First-principles data

| Compound | Space group | System | Method | Remark | Result | experiment |
|---|---|---|---|---|---|---|
| tetragonal SnCo2Pt5 | I4/mmm, no. 139 | - | HSE06 | - | calculated energy band gap 0.00 eV | - |
| monoclinic Sc2SnSe2Te2 | C2, no. 5 | C2-type ordering | LDA | doubtful: it includes the strain energy of another functional's geometry | energy relative to the Imm2 ordering -9.991 meV atom⁻¹ | - |
| Ti3C2As | P63/mmc | -3% biaxial strain in the (10-10) plane | OFR2 | - | average DOS within approximately ±0.4 eV of the Fermi level 0.370 states/eV per atom | - |
| rhombohedral B2Al5As4Bi3 | R3m, no. 160 | - | PBEsol | - | volume per atom 23.6 Å³/atom | - |
| orthorhombic Ga5In3P5As3 | Pmm2, no. 25 | - | HSE06 | - | calculated energy band gap 1.40 eV | - |
| trigonal ReTiS4 | P-3m1, no. 164 | at a pressure of 3 GPa | LDA | - | magnetic moment 0.04 μ_B/atom | - |
| ScPS2 | C2/c | - | HSE06 | - | calculated energy band gap 0.00 eV | - |
| rhombohedral Zn2Hg3Mg2Se7 | R3m, no. 160 | - | r2SCAN | - | E_f -0.74 eV per atom | - |
| rhombohedral BiTiBa2Se6 | R-3, no. 148 | - | PET-OMat-S (machine-learned potential) | - | lowest optical phonon frequency at Γ (imaginary shown as negative) -79.87 cm-1 | - |
| monoclinic BiHg3I3 | Pm, no. 6 | - | r2SCAN+rVV10 | - | volume per atom 39.0 Å³/atom | - |
| orthorhombic CoNaCl3 | Cmc2_1, no. 36 | - | PBEsol+DMFT | - | largest screened d-shell local moment in the paramagnetic phase 2.869 μB; largest unscreened (instantaneous) d-shell local moment 2.892 μB | - |
| CaCuO2 | Cmmm | +3% biaxial strain in the (010) plane | HSE06 | - | E_strain 17.98 meV atom⁻¹; avg. in-plane stress (+ = tension) 7.784 GPa | - |
| NbNiSi | Imm2 | - | PBEsol | - | volume per atom 13.3 Å³/atom | - |
| orthorhombic PbPdS | Pca2_1, no. 29 | - | PET-OMat-S (machine-learned potential) | - | K_0 79 GPa | - |
| 1T-VTe2 | - | ε_biax = -3% in the (0001) plane | r2SCAN+rVV10 | doubtful | volume per atom 25.9 Å³/atom | unstrained VTe2 (C2/m): volume = 24.47 Å³/atom (diffraction) |
| trigonal Pb2KRbAs2 | P3m1, no. 156 | - | MGGAC | - | electron effective mass 0.17 mₑ | - |